## orthorhombic KFeHf2O6 (Amm2)
GGA-PBEsol results
remark: not the ground state
heat of formation: -2.54 eV per atom

## orthorhombic ZrSi4C4Sn (Imm2)
MACE-MPA-0 (machine-learned potential) results
heat of formation: 0.02 eV per atom

## CoNi3Ge2Si2 (Pm)
PET-OMat-S (machine-learned potential) results
heat of formation: -0.38 eV per atom

## InGa3AlN5 (Cm), +3% uniaxial strain along [100]
GGA-PBE results
E(ε) − E(0): 9.797 meV/atom
σ_uniaxial (tensile > 0): 8.585 GPa

## rutile MnF2
PET-OMat-S (machine-learned potential) results
mean atomic volume: 13.8 Å³/atom
experiment: volume = 13.11 Å³/atom (diffraction)

## hexagonal InGaSe2 (P-6m2), fixed InGaS2 cell
r2SCAN+rVV10 results
computed minimum direct band gap: 1.492 eV

## orthorhombic CaPbTi2O6 (Pmm2)
PBEsol0 results
computed band-gap energy: 4.52 eV

## cubic CuPt7 (Fm-3m), uniaxial ε_[110] = +1%, ε⊥ = 0
GGA-PBEsol results
mean nearest-neighbor separation: 2.746 Å
min. Pt–1NN distance: 2.746 Å
distance from Pt to its farthest first-shell neighbor: 2.774 Å

## rock-salt SrSe (Fm-3m)
GGA-PBEsol results
modulus of rigidity (Hill average): 29.16 GPa
Hill-averaged Young's modulus: 72.01 GPa
single-crystal elastic constant C11: 106.5 GPa
single-crystal elastic constant C12: 14.66 GPa
single-crystal elastic constant C44: 21.32 GPa

## tetragonal MoB (I4_1/amd)
LDA results
DOS near EF (about ±0.2 eV): 0.335 states/eV per atom

## Sn3S4Se2, freestanding sheet, uniaxially strained in-plane by +1.5%, normal to a shortest lattice vector
GLLB-SC results
average electron effective mass: 0.39 m_0

## tetragonal NaBiS2 (P4/mmm), at 1 GPa
LDA results
computed band-gap energy: 0.00 eV
experiment: NaBiS2 (alloy, Fm-3m): band gap = 1.4 eV (nanostructure, optical absorption)

## tetragonal BaCaTi2O6 (P4/mmm), biaxial ε∥ = +1.2%, (110) plane
PET-OMat-S (machine-learned potential) results
E(ε) − E(0): 3.688 meV/atom
mean in-plane normal stress in the tension-positive convention: 3.887 GPa

## Pb2BiTaO6 (Pmm2)
GGA-PBE results
remark: doubtful: it includes the strain energy of another functional's geometry
heat of formation: -1.66 eV per atom

## monoclinic CuAlI3Br (Cm), at 1.5 GPa
PBE+D3(BJ) results
average electron effective mass: 0.54 m_0

## rhombohedral GeSi4 (R3m), biaxial ε∥ = +2%, (10-10) plane
mBJ results
harmonic mean of the directional hole effective masses: 0.227 m_0